| compound | symmetry | system | method | remark | result | experiment |
|---|---|---|---|---|---|---|
| NaTlGeF6 | F-43m | - | PET-MAD-S 1.6 (machine-learned potential) | - | shear modulus (VRH average) 16.39 GPa; Young's modulus (Voigt–Reuss–Hill average) 42.54 GPa; single-crystal elastic constant C11 61.15 GPa; single-crystal elastic constant C12 22.05 GPa; single-crystal elastic constant C44 14.57 GPa | - |
| MoTaW | #42 | (100) surface plane, 4.8-Å-thick slab | GGA-PBE | - | calculated bandgap 0.0 eV | - |
| GeO8Si3 | #81 | - | HSE06@PBE | - | calculated largest gap near EF 6.943 eV; calculated occupied-unoccupied gap 6.943 eV | - |
| AsAuClLi | #59 | (010) surface plane, 11.9-Å-thick slab | GGA-PBEsol | - | specific surface energy 0.5 J/m2 | - |
| HfO4Ti | #109 | - | r2SCAN+D3(BJ)-ATM | - | formation energy from the elements -3.5 eV/atom | HfO4Ti (orthorhombic alpha-PbO2 type, disordered, Pbcn): formation enthalpy = -2034 kJ/mol (powder, 298 K, oxide-melt solution calorimetry with tabulated oxide enthalpies) |
| MnP-type GePt | - | - | GGA-PBEsol | - | formation energy from the elements -0.5 eV/atom | formation enthalpy = -91 kJ/mol (by direct synthesis calorimetry) |
| AuGa | #62 | (001) surface plane, 12.6-Å-thick slab | GGA-PBEsol | - | specific surface energy 1.1 J/m2 | - |
| Co | #225 | (001) surface plane, 5.2-Å-thick slab | LDA | - | net magnetic moment μ 1.7 Bohr magnetons per atom | - |
| YScInN3 | Imm2 | (010) surface, 4.7 Å film | GGA-PBEsol | - | mean NN distance 2.236 Å; z_max − z_min of the slab's atomic positions 2.599 Å; shortest interatomic distance 2.142 Å | - |
| CHf3N2 | #139 | (110) surface plane, 11.4-Å-thick slab | rev-vdW-DF2 | doubtful: it includes the strain energy of another functional's geometry | specific surface energy 2.0 J/m2 | - |
| GeSi3Ti3Zr | #6 | neutral Si vacancy (V_Si) (site 2 of 3), 32-atom supercell, elemental reference states | PET-OMat-S (machine-learned potential) | - | formation energy E_f 2.1 eV | - |
| InGa2AlO6 | Cm | neutral O vacancy (next to 2 Al), 30-atom cell | HSE06@PBE | - | calculated largest gap near EF 3.019 eV; calculated occupied-unoccupied gap 3.019 eV | - |
| NiAs-type CrTe | - | - | GGA-PBE | - | average volume per atom 23 Å^3/atom | volume = 21.31 Å³/atom (diffraction) |
| Sn3SiGe4 | P3m1 | neutral Sn vacancy (site 3 of 3), 32-atom cell, from the pure elements | LDA | doubtful: it includes the strain energy of another functional's geometry | formation energy E_f 2.9 eV | - |
| AgCl6CsInRb | #216 | - | revPBE | - | formation energy from the elements -1.5 eV/atom | - |
| MoSe4Ti | #51 | - | LDA | - | DOS within ~0.4 eV of EF 0.622 states/eV per atom | - |